Computed values

SnCs2F6 (P-3m1, no. 164) / MACE-MPA-0 (machine-learned potential) / average volume per atom: 21.0 Å³ per atom
Au2BeGeO4 (I-4, no. 82) / HSE06 / average volume per atom: 12.0 Å³ per atom
Ti2Rh4SiGe (Cmmm) / r2SCAN / average volume per atom: 13.8 Å³ per atom
Bi2O2Se (I4/mmm, no. 139) / r2SCAN / average volume per atom: 18.7 Å³ per atom; vs observed: volume = 18.49 Å³/atom (diffraction)
Cd3Ni2 (P-3m1, no. 164) / PBEsol / average volume per atom: 16.9 Å³ per atom
HgMg4Se4Te (Imm2) / r2SCAN / average volume per atom: 28.3 Å³ per atom
Ti2PbCaO6 (P4mm, no. 99) / r²SCAN+rVV10 / average volume per atom: 12.0 Å³ per atom
ordered CsK0.5Rb0.5Se0.75S0.25 (Fmm2, no. 42) / PBEsol / average volume per atom: 42.7 Å³ per atom
PbCs2Cl2At2 (I4/mmm, no. 139), under 3 GPa / BEEF-vdW / average volume per atom: 41.5 Å³ per atom
MgZn6Y2 (P-3m1, no. 164) / PBEsol / average volume per atom: 18.2 Å³ per atom
AlCuV (I4mm, no. 107) / LDA / average volume per atom: 12.6 Å³ per atom
CdP2O6 (P-31m, no. 162) / r2SCAN / average volume per atom: 9.7 Å³ per atom; vs observed: CdP2O6 (C2/c): volume = 13.41 Å³/atom (296 K, diffraction)
AcRbSeTe (R3m, no. 160) / r2SCAN / average volume per atom: 40.2 Å³ per atom
La2Se3 (Fddd, no. 70) / PET-OMAD-S (machine-learned potential) / average volume per atom: 34.5 Å³ per atom
InLaAlSr (P4mm, no. 99) / HSE06 / average volume per atom: 30.6 Å³ per atom
Sm2CuAl (P4/mmm) / PET-OMat-S (machine-learned potential) / average volume per atom: 23.6 Å³ per atom
GaNiGe (P4/nmm, no. 129) / SG4 / average volume per atom: 14.3 Å³ per atom
LuTi2Ga4 (I4/mmm) / r²SCAN+D3(BJ)-ATM / average volume per atom: 16.9 Å³ per atom
HfInSeS (R3m) / r2SCAN / average volume per atom: 25.0 Å³ per atom
Ge3ScGaTe6 (R3m, no. 160) / rVV10 / average volume per atom: 29.6 Å³ per atom
VNi6Bi (P4/mmm), -3% biaxial strain in the (001) plane / N12 / average volume per atom: 11.9 Å³ per atom
antiperovskite SnBa3O (Pm-3m, no. 221) / MACE-MPA-0 (machine-learned potential) / average volume per atom: 33.2 Å³ per atom; vs observed: volume = 32.34 Å³/atom (diffraction)
TlNaSe2 (P-6m2, no. 187) / MACE-MPA-0 (machine-learned potential) / average volume per atom: 30.8 Å³ per atom
ordered In0.75Ga0.25As (P-4m2, no. 115) / LDA / average volume per atom: 26.5 Å³ per atom